Calculated properties

Formula & Symmetry & System & expt. & Functional & Result \\
\hline
Pb3 Se2 Te1 & C2/m, monoclinic & -1% (001) biaxial strain & - & GFN1-xTB (tight binding) & volume 27.1 Å³/atom \\
Si3 Sn1 & P-4m2, tetragonal & - & - & PET-OMAD-S (machine-learned potential) & bulk modulus 71 GPa \\
β-CoAl & - & - & density = 6.04 g/cm³, a = 2.854 Å (β) & DFT (PBE) & density 6.156 g/cm³; mean distance to the nearest neighbour 2.469 Å; lattice constant a 2.851 Å; shortest distance from Co to another atom 2.469 Å \\
NiAs-type TiSe & P63/mmc & - & volume = 17.06 Å³/atom (diffraction) & DFT-LDA & volume 16.2 Å³/atom \\